Computed values

compound	symmetry	case	measured	method	remark	result
Al3B5N8	Imm2	at 3 GPa	-	rev-vdW-DF2	-	m<sub>e</sub>* 0.83 m₀
C36 NbCo2	P63/mmc	at 10 GPa	NbCo2 (Fd-3m) at ambient pressure: volume 12.95 Å³/atom (diffraction)	DFT (PBEsol)	-	volume 11.8 Å³/atom
Pb2FeCoO6	Fm-3m	at 4 GPa	-	DFT (LDA)	-	net magnetization 0.42 μB/atom
HfOS	P2<sub>1</sub>3, cubic	+1.5% biaxial strain in the (001) plane	-	PET-MAD-S 1.6+D3(BJ) (machine-learned potential)	-	energy relative to the unstrained structure 5.279 meV atom⁻¹; mean in-plane normal stress in the tension-positive convention 3.706 GPa
KLaTi<sub>2</sub>O<sub>6</sub>	Pmm2, orthorhombic	+3.6% shear strain between [001] and [010]	-	DFT (PBEsol)	-	calculated lowest direct bandgap 1.963 eV
B20 NiSi	P2<sub>1</sub>3, cubic	+1.5% uniaxial strain along [110]	-	DFT (PBE)	-	density of states within about 0.2 eV of the Fermi energy 0.343 states/eV per atom; energy relative to the unstrained structure 1.244 meV atom⁻¹; uniaxial normal stress (compression negative) 1.978 GPa
Heusler MnFe2Al	Fm-3m	-	-	SevenNet-l3i5 (machine-learned potential)	not the ground state	ΔE<sub>f</sub> -0.24 eV per atom
Sr2SnTiO6	I4/m	-	-	B3LYP	-	calculated E<sub>gap</sub> 4.99 eV
MgHg<sub>3</sub>S<sub>4</sub>	Amm2, orthorhombic	-	-	PET-MAD-S 1.6 (machine-learned potential)	-	lowest Γ-point phonon frequency excluding acoustic modes (imaginary reported as negative) 12.80 cm^-1
MgZnSc<sub>4</sub>O<sub>8</sub>	F-43m, cubic	-	-	DFT (PBE)	doubtful: it includes the strain energy of another functional's geometry	ΔE<sub>f</sub> -3.09 eV per atom
Li<sub>2</sub>TaNbSe<sub>6</sub>	P4/m, tetragonal	at 6 GPa	-	DFT (PBE)	-	volume 21.5 Å³/atom
Fe<sub>2</sub>CoPdNi<sub>4</sub>	Pmmm, orthorhombic	-0.75% uniaxial strain along [010]	-	DFT (PBEsol)	-	lattice parameter along the a axis 3.535 angstrom; cell parameter along the b axis 3.578 angstrom; lattice constant c 7.069 angstrom; theoretical density 9.504 g cm⁻³; mean distance to the closest neighbouring atom 2.472 angstrom; minimum first-shell distance around Ni 2.458 angstrom
NbV	Cmmm, orthorhombic	-	-	DFT (r2SCAN)	-	volume 15.8 Å³/atom
In<sub>3</sub>GaSe<sub>3</sub>S	P3m1, trigonal	+1.5% biaxial strain in the (0001) plane, other dimensions held	-	SevenNet-l3i5+D3(BJ) (machine-learned potential)	-	energy relative to the unstrained structure 3.846 meV atom⁻¹; mean in-plane normal stress in the tension-positive convention 1.417 GPa
hexagonal GaTe	P63/mmc	-	-	DFT (LDA)	-	lowest Γ-point phonon frequency excluding acoustic modes (imaginary reported as negative) 18.00 cm^-1
Cu3Ag3Sn2	R3m	-	-	DFT (LDA)	-	ΔE<sub>f</sub> 0.12 eV per atom